First-principles data

## NiBa4 [Fdd2], (001) in-plane biaxial strain of +2%
r²SCAN results
remark: doubtful
mean nearest-neighbour distance: 3.065 Å
minimum first-shell coordination distance d_min of Ni: 3.001 Å

## magnesium hexafluorostannate (MgSnF6) [P312]
PET-MAD-S 1.6 (machine-learned potential) results
atomic volume: 12.4 Å³ per atom

## Hf2MnNaF11 [C2/m]
PBE+U results
largest local spin magnetic moment μ_spin: 4.690 μB

## ordered In0.4Ga0.6As [Imm2]
PET-OMat-S+D3(BJ) (machine-learned potential) results
E_f: -0.23 eV/atom

## Fe4Co2PdNi3 [Amm2]
GGA-PBEsol results
net spin moment: 1.59 μ_B/atom

## AlNiPdHf [F-43m]
GGA-PBEsol results
electronic density of states near the Fermi level (within about 0.2 eV): 0.650 states/eV per atom
average Fermi velocity: 4.186 10⁵ m/s
relative energy vs. the P-3m1 polymorph: 27.23 meV/atom

## NbY3O7 [Cmcm]
GGA-PBEsol results
min. optical phonon freq. at Γ (imag. as negative): -98.31 1/cm
average high-frequency dielectric constant: 4.994
static refractive index n(0) averaged over directions: 2.235

## Zn6AgSc [Cmmm], P4/mmm ordering
GGA-PBEsol results
theoretical energy gap: 0.00 eV

## CrMo2Zr2C5 [R3m], uniaxial [0001] strain of +2%
r²SCAN results
atomic volume: 11.1 Å³ per atom

## MgHg2S3 [Cc]
HSE results
atomic volume: 24.8 Å³ per atom

## MnP-type vanadium monosulfide, (010) in-plane biaxial strain of -0.8%
CHGNet 0.3.0 (machine-learned potential) results
atomic volume: 13.4 Å³ per atom
experiment: unstrained VS (Pnma): volume 14.11 Å³/atom (diffraction)

## RuBaPF [P4/nmm], uniaxial [100] strain of +1%
LDA results
electronic density of states near the Fermi level (within about 0.2 eV): 0.319 states/eV per atom

## ordered In0.2Ga0.2Al0.6P [R3m]
r²SCAN results
electron band mass: 0.36 mₑ

## tungsten ditelluride (WTe2) [P-6m2], (0001) biaxial strain, ε_∥ = -1.5%, ε_⊥ = 0
r2SCAN+rVV10 results
theoretical smallest valence-to-conduction band gap at the same k-point: 1.257 eV

## Sn2CrTe2F2 [P-4m2]
r²SCAN results
remark: not the ground state
atomic volume: 23.3 Å³ per atom

## La4Ti3O12 [R-3], +1.8% shear strain between [11-20] and [1-100]
HSE results
theoretical energy gap: 4.49 eV
experiment: unstrained La4Ti3O12 (R-3): band gap 3.9 eV (powder, diffuse reflectance)